PET-OMat-S (machine-learned potential) predicts that cubic BaSe (Fm3̄m, cubic) (in the BaTe lattice) has a shear modulus (Hill average) of 13.19 GPa, a Young's modulus (Hill average) of 29.98 GPa, an elastic constant C11 of 26.83 GPa, an elastic constant C12 of 7.19 GPa, an elastic constant C44 of 16.08 GPa and a Poisson's ratio (Hill average) of 0.136.
DFT-LDA predicts that trigonal TiGe₃C₄ (P3m1, trigonal) (in the TiSi₃C₄ lattice) has a mean distance to the nearest neighbour of 1.902 Å and a mean distance from the Ge site to its 4 nearest neighbours of 1.907 Å.
DFT (PBEsol) gives rhombohedral In₂Ga₃P₅ (R3m, rhombohedral) a volume of 22.2 Å³ per atom.
DFT (PBE) gives anatase TiO₂ (I4₁/amd, tetragonal) a theoretical band gap of 2.14 eV. Experiment gives it a band gap of 3.2 eV (anatase).
SCAN predicts that hexagonal CrAl₂ (P6/mmm, hexagonal) has a density of states within about 0.2 eV of the Fermi level of 0.604 states/eV per atom and a mean Fermi velocity of 2.546 10⁵ m/s.
DFT (PBEsol) predicts that cubic Ge₃Sb₄ (I4̄3d, cubic) has a density of 7.163 g/cm³, a mean distance to the nearest neighbour of 2.837 Å, a lattice constant a of 8.679 Å and a mean distance from the Sb site to its 3 nearest neighbours of 2.837 Å.
DFT (PBEsol) predicts that tetragonal Sr₃Hf₂ZrO₉ (P4/mmm, tetragonal) (-3% (001) biaxial strain) has a theoretical band gap of 3.47 eV.
r2SCAN meta-GGA gives Pd (Fm-3m) a bulk modulus of 189 GPa. Experimentally, it has a bulk modulus of 181 GPa.
r2SCAN meta-GGA predicts that cubic Y₃InP₄ (Pm3̄m, cubic) has a lattice constant a of 5.665 Å, a density of 4.615 g/cm³ and a mean distance to the nearest neighbour of 2.833 Å.
DFT (PBEsol) gives trigonal Ge₅C (P3m1, trigonal) a density of states within about 0.2 eV of the Fermi level of 0.095 states/eV per atom.
PET-OMat-S (machine-learned potential) gives ZnGeN2 (R-3m) a volume of 9.9 Å³ per atom. Experimentally, ZnGeN2 (Pna21) has a volume of 11.40 Å³/atom (diffraction).
DFT-LDA predicts that MoTaTe4 (P-6m2) has a density of states within about 0.2 eV of the Fermi level of 0.536 states/eV per atom.
DFT (PBEsol) predicts that tetragonal Sn₂FeNbO₆ (P4/mmm, tetragonal) (pressurized to 1.5 GPa) has a change in volume of -0.994 %.
DFT (PBEsol) gives trigonal Ga₃PAs₂ (P3m1, trigonal) a bulk modulus of 75 GPa.
PBE+U predicts that tetragonal CaLaNi₂O₅ (P4/mmm, tetragonal) has a magnetic moment of 0.00 μB per atom.
DFT (PBEsol) predicts that hexagonal HfZrN₂ (P6̄m2, hexagonal) (remark: doubtful) has a mean Fermi velocity of 4.800 10⁵ m/s.